[DFT-PBE] Ag3Bi2ScSe6 [P-3m1, trigonal]: me* = 0.14 m_e
[DFT (LDA)] Si8Ge7C [F-43m], +1% biaxial strain in the (001) plane: atomic volume = 19.3 A^3/atom
[LAK] barium titanate [C222_1, orthorhombic]: theoretical band gap = 2.74 eV [observed: BaTiO3 (perovskite, P4mm): band gap 3.22 eV]
[DFT-PBE] BrClCu2 [Amm2, orthorhombic]: atomic volume = 18.4 A^3/atom
[HSE06@PBE] Hg4Pb4S7Se [Cm, monoclinic]: theoretical band gap = 1.69 eV
[DFT-r2SCAN] CaN2Ti [P-6m2, hexagonal]: atomic volume = 13.7 A^3/atom [observed: CaN2Ti (Pmmn): volume 13.41 Å³/atom (293 K, diffraction)]
[DFT-PBEsol] CoNiRu [I4mm, tetragonal] (remark: doubtful): largest atomic spin magnetic moment = 0.780 Bohr magnetons
[DFT-r2SCAN] ZrTiSn2S8 [C2/m], -3.6% biaxial strain in the (001) plane, other dimensions held: strain energy per atom = 24.31 meV per atom, average of the two in-plane principal stresses (tension taken as positive) = -5.016 GPa
[DFT-PBE] ScVC2 [R-3m], +1.5% biaxial strain in the (0001) plane: out-of-plane strain normal to (0001) = -0.999 %
[DFT-r2SCAN] CaO6PbTi2 [P4/mmm, tetragonal]: formation energy from the elements = -2.95 eV/atom
[SCAN] PtCdSi [F-43m]: near-Fermi-level density of states (DOS, window half-width ≈ 0.2 eV) = 0.401 states/eV per atom, average vF = 10.03 10⁵ m/s
[SevenNet-0 (machine-learned potential)] FMgNZn [P-6m2, hexagonal]: formation energy from the elements = -1.23 eV/atom
[DFT-PBEsol] MnP-type iron arsenide, -1.6% biaxial strain in the (001) plane: atomic volume = 12.7 A^3/atom [observed: unstrained FeAs (Pnma): volume 13.81 Å³/atom (diffraction)]
[PET-MAD-S 1.6 (machine-learned potential)] PbPd2 [P6_3/mmc, hexagonal]: formation energy from the elements = -0.15 eV/atom
[DFT (LDA)] Cr2KLaO6 [P4/mmm, tetragonal], at 8 GPa: near-Fermi-level density of states (DOS, window half-width ≈ 0.2 eV) = 0.515 states/eV per atom, DOS spin polarization near EF = 95.48 %, largest atomic spin magnetic moment = 1.970 Bohr magnetons
[DFT (LDA)] manganese(II) iodide [C2/m, monoclinic], +0.8% uniaxial strain along [010] (remark: doubtful): me* = 1.12 m_e
[DFT-r2SCAN] As6Ga3In4P [R3m, rhombohedral]: theoretical Eg^dir = 0.221 eV
[DFT-HSE06] Al2AsP [P3m1, trigonal], on the lattice of Ga2PAs: theoretical band gap = 2.33 eV
[DFT (LDA)] 3R beta-indium(III) selenide: B0 = 44 GPa [observed: In2Se3 (beta' (monoclinic, layered), C2/m): bulk modulus 41.7 GPa (powder, synchrotron XRD in diamond anvil cell)]
[MACE-MPA-0+D3(BJ) (machine-learned potential)] LaScIn2O6 [P-3m1]: formation energy from the elements = -2.64 eV/atom
[HSE03] HgPb3STe3 [P3m1, trigonal]: theoretical band gap = 0.00 eV
[r²SCAN+D3(BJ)] YNbSe2Te2 [P-6m2], at 6 GPa: unit-cell edge length a = 3.760 Å, c-axis lattice parameter = 11.95 Å, calculated density = 6.749 g/cm³, mean nearest-neighbour distance = 2.773 Å, d_min(Te–first shell) = 2.782 Å, longest Te–X distance (X = first-shell neighbor) = 2.782 Å
[DFT-r2SCAN] Ag3Se2Tl [C2/m, monoclinic], -0.8% biaxial strain in the (001) plane (remark: doubtful): hole effective mass (harmonic mean over directions) = 0.348 m_e
[DFT-PBE] Mo2NbW2 [Cm, monoclinic], +3.6% biaxial strain in the (001) plane, other dimensions held: theoretical band gap = 0.00 eV
[PET-MAD-S 1.6 (machine-learned potential)] CMo2N2Nb [Pm, monoclinic], -1.2% biaxial strain in the (001) plane: atomic volume = 11.0 A^3/atom
[PET-MAD-S 1.6 (machine-learned potential)] GeSbZr [P4/nmm, tetragonal], +3% shear strain between [100] and [001]: strain energy per atom = 5.136 meV per atom, stress in shear = 2.481 GPa
[MACE-MPA-0+D3(BJ) (machine-learned potential)] In2GaAlO6 [Cm]: Hill shear modulus = 48.31 GPa, aggregate Young's modulus Y (VRH) = 125.6 GPa, ν (Hill average) = 0.300, longitudinal sound velocity vl (polycrystalline) = 5.338 km s⁻¹, transverse acoustic velocity vT in polycrystalline form = 2.852 km s⁻¹, elastic Debye temperature θD = 416.5 K
[DFT-PBE] SrNi2As2 [I4/mmm], +3% biaxial strain in the (001) plane: unit-cell edge length a = 4.279 Å, c-axis lattice parameter = 10.16 Å, calculated density = 6.336 g/cm³, mean nearest-neighbour distance = 2.589 Å, d_min(Sr–first shell) = 3.320 Å, longest Sr–X distance (X = first-shell neighbor) = 4.279 Å [observed: unstrained SrNi2As2 (ThCr2Si2-type collapsed tetragonal, I4/mmm): a = 4.148, c = 10.231 Å (single crystal, 300 K, single-crystal XRD)]
[DFT-PBEsol] Hf2CoNiSi2 [R3m], +0.5% uniaxial strain along [0001]: magnetization M = 0.11 μ_B/atom
[PET-MAD-S 1.6 (machine-learned potential)] hafnium nitride [F-43m, cubic], -2.4% biaxial strain in the (001) plane: strain energy per atom = 12.81 meV per atom, average of the two in-plane principal stresses (tension taken as positive) = -5.957 GPa
[DFT-PBE] As2Ga3N [P3m1, trigonal], +1% uniaxial strain along [0001]: near-Fermi-level density of states (DOS, window half-width ≈ 0.2 eV) = 0.108 states/eV per atom, strain energy per atom = 0.832 meV per atom, uniaxial tensile stress (negative in compression) = 1.445 GPa
[PET-OMat-S (machine-learned potential)] dinickel phosphide [Pnma, orthorhombic]: atomic volume = 11.2 A^3/atom [observed: Ni2P (P-62m): volume 11.17 Å³/atom (diffraction)]